First-principles data

Calculations on MgZn2Se3 (I-4m2) with WC yield a volume of 23.6 A^3/atom. Calculations on Fe4CoNi (P2/m) with HSE12s (remark: doubtful) yield a volume of 12.5 A^3/atom. As measured, CuGaO2 (R-3m) has a volume of 11.32 Å³/atom (diffraction). Calculations on delafossite CuGaO$_2$ with AM05 yield a volume of 11.0 A^3/atom. Measurements on GaAs (F-43m) find a volume of 22.59 Å³/atom (diffraction). With GFN1-xTB (tight binding), we obtain for SC16 GaAs a volume of 22.1 A^3/atom.